intermetallic Ta2MnFe3 (space group P6_3/mmc), (20-21) slab; DFT-r2SCAN; surface energy σ: 2.80 J/m^2
intermetallic Tc2FeGa3 (space group P4/mmm), (110) slab; DFT-r2SCAN; surface energy σ: 1.02 J/m^2
KSbP2S6 (space group P2_1); DFT-HSE06; computed minimum vertical gap between the valence and conduction bands: 3.17 eV [experiment: band gap 2.9 eV (powder, 295 K, UV-vis diffuse reflectance)]
inverse spinel diiron nickel tetraoxide (space group Imma); r²SCAN+U; maximum local magnetic moment: 3.96 Bohr magnetons; net magnetization: 0.32 T; energy gain of the FM state over the most stable alternative spin configuration: -207.1 meV per magnetic atom [experiment: NiFe2O4 (inverse spinel, Fd-3m): ordered moment 4.86 μB (for Fe, tetrahedral A site, neutron diffraction); NiFe2O4 (spinel, Fd-3m): saturation magnetisation 0.339 T (290 K)]
Mn2SiO4 (space group Pnma); DFT-HSE06; maximum local magnetic moment: 4.26 Bohr magnetons; net magnetization: 0.00 T; energy gain of the FM state over the most stable alternative spin configuration: -27 meV per magnetic atom [experiment: ordered moment 4.33 μB (tephroite, single crystal, for Mn, 20 K, M2 site, antiferromagnetic component, in applied magnetic field, polarized neutron diffraction)]
intermetallic Sr2NiRh2 (space group Cmce); DFT-PBEsol; modulus of elasticity in shear: 29 GPa; Young's modulus E: 77 GPa
trititanium aluminide (Ti3Al) (space group P6_3/mmc); anisotropic Eliashberg theory in r²SCAN; Tc within anisotropic Migdal-Eliashberg theory at the r2SCAN level: 0.0 K
BaY2Si2O7F2 (space group P-1); DFT-HSE06; computed minimum vertical gap between the valence and conduction bands: 6.93 eV
Mo2MnB2 (molybdenum manganese boride) (space group P4/mbm); DFT-r2SCAN; ΔEf: -0.50 eV/atom
SrBi2O6 (strontium bismuth oxide) (space group P-31m); an optimally tuned hybrid (PBE-based, with a spin-orbit correction); excess of the minimum direct energy gap over Eg as predicted by the optimally tuned hybrid: 0.15 eV
intermetallic Sm3Mg2Al (space group P4/mmm); DFT-r2SCAN (remark: 4f moments left out; the magnetic order is undecided); maximum local magnetic moment: 0.17 Bohr magnetons; net magnetization: 0.00 T; absolute value of the spin polarization at EF: 0.00 %; energy gain of the FM state over the most stable alternative spin configuration: -3 meV per magnetic atom
C14 ZrFe2; DFT-r2SCAN; net magnetic moment μ: 1.22 μ_B/atom [experiment: ZrFe2 (C15, Fd-3m): saturation moment per atom 1.07 μB]
intermetallic RhZn7 (space group Fm-3m); DFT-r2SCAN; modulus of elasticity in shear: 45 GPa; Young's modulus E: 121 GPa
pyrite-type PbO2 (space group Pa-3); r²SCAN+rVV10; bulk elastic modulus: 167 GPa [experiment: PbO2 (III): bulk modulus 223 GPa]
Y2Cu2O5 (yttrium copper oxide) (space group Pna2_1); r²SCAN+U; volumetric mass density: 5.42 g/cm^3; ΔE vs. competing phases: 20 meV atom⁻¹
Ba3CaP2Cl2 (space group Cm); derived from diffusion Monte Carlo on cohesion (with LDA's fixed nodes) and from the RPA on formation and cohesion (on r²SCAN's orbitals); RPA underestimation of the cohesive energy: 0.20 eV/atom
ThGeTe (space group I4/mmm); DFT-r2SCAN; V/N: 27.4 A^3/atom
SrPrMgRuO6 (space group Pc); DFT-HSE06 (remark: 4f levels left out); computed minimum vertical gap between the valence and conduction bands: 2.59 eV; computed band gap with SOC: 2.46 eV
Ni5InAs (nickel indium arsenide) (space group P4/mmm); DFT-r2SCAN; bulk elastic modulus: 175 GPa
intermetallic Ca2Cd3Sn6 (space group Cmcm), (151) slab; DFT-r2SCAN; surface energy σ: 0.55 J/m^2
bismuth orthoborate (BiBO3) (space group P2_1/c); DFT-HSE06; computed minimum vertical gap between the valence and conduction bands: 4.41 eV
SrV2O6 (space group Pbcn); DFT-HSE06; Young's modulus calculated with HSE06: 117 GPa; modulus of elasticity in shear: 45.2 GPa; Heyd–Scuseria–Ernzerhof (HSE06) bulk modulus B: 94 GPa
Sr3Al3N5 (space group P-1); DFT-r2SCAN; V/N: 14.7 A^3/atom
intermetallic BaAg2In5 (space group Immm), (101) slab; DFT-r2SCAN; surface energy σ: 0.58 J/m^2